DFT results

We ran r2SCAN+D3(BJ) on YOBr (P4/nmm) (using the SbOBr cell parameters) and found that its calculated band gap is 5.0 eV. We ran MACE-MPA-0 (machine-learned potential) on Ca2CdAsBi (Cmc2_1) and found that its bulk modulus is 39 GPa. We ran TM on Ti4FeC2N3 (R3m) (remark: doubtful: it includes the strain energy of another functional's geometry) and found that its formation energy is -1.1 eV/atom. We ran r2SCAN+D3(BJ) on C8H6S2 (P2_1/c) (uniaxially strained by -0.75% along [001]) and found that its volume is 11 Å³/atom. When unstrained C8H6S2 (P21/c) is measured, the volume is 11.00 Å³/atom (100 K, diffraction). When Li3Ba2SrAsSb2 (Amm2) is calculated with PET-OMat-S (machine-learned potential), the formation energy is -0.9 eV/atom. We ran HSE06 on Y2Pt6B (Fm-3m) (using the Sc2Pt6B cell parameters) and found that its calculated band gap is 0.0 eV. We ran r2SCAN+D4 on CsInZnSe2 (Cmme) and found that its electron effective mass is 0.24 m_e. We ran r2SCAN+D3(BJ) on FeNiSe (P-3m1) and found that its reflectance at 589 nm is 47.36 %, its refractive index at 589 nm is 2.968, its extinction coefficient at 589 nm is 2.610, its refractive index at 193 nm is 1.914 and its extinction coefficient at 193 nm is 1.545. We ran PBEsol on V5Ir (Cmmm) (under 2 GPa) and found that its density of states within about 0.2 eV of the Fermi level is 0.767 states/eV per atom. When Rb2UO4 (I4/mmm) is calculated with PBEsol, the volume is 19 Å³/atom. We ran PBEsol on Ti3Co4Cu (R-3m) and found that its lowest optical phonon at the zone centre (negative if imaginary) is 135.2 cm⁻¹. When Y3NbO7 (Cmcm) is calculated with PBEsol, the volume is 13 Å³/atom.